## ordered BiTe$_{0.5}$Se$_{0.5}$ [#166]
optB88-vdW results
cell volume per atom: 32 Å^3/atom

## alpha-Hf
RPBE results
DOS within ~0.2 eV of E$_{F}$: 0.754 states/eV per atom
average v$_{F}$: 4.119 10⁵ m/s

## O4 Sc1 Ta1 [#115]
GGA-PBE results
harmonic mean of the directional hole effective masses: 1.363 m₀

## Co1 F4 Na1 [#65]
LDA+U results
magnetization M: 0.7 Bohr magnetons per atom

## HfTiN2 [C2/m], +1.6% biaxial strain in the (001) plane
MACE-MPA-0 (machine-learned potential) results
E$_{strained}$ − E$_{unstrained}$: 8.063 meV/atom
mean in-plane normal stress in the tension-positive convention: 7.353 GPa

## Mn1 Na1 O2 [#2], +1% uniaxial strain parallel to [001]
r²SCAN results
largest single-site spin moment (m$_{max}$): 3.222 Bohr magnetons
lab value: unstrained Mn1 Na1 O2 (P-1): ordered moment 2.92 μB (for Mn, neutron powder diffraction)

## Nb1 P1 [#109]
GGA-PBE results
cell length a: 3.343 Å
length of lattice vector c: 11.44 Å
theoretical density: 6.436 g/cm³
average nearest-neighbor distance ⟨d$_{NN}$⟩: 2.541 Å
lab value: a = 3.335, c = 11.379 Å (non-centrosymmetric tetragonal, 300 K, powder XRD), density 6.5 g/cm³ (tetragonal, 298 K)

## AlGa3N4 [Cm]
r2SCAN+D3(BJ) results
calculated E$_{g}$: 3.1 eV
lab value: AlGa3N4 (alloy, P63mc): band gap 3.95 eV (film, 106 nm, 300 K, spectroscopic ellipsometry)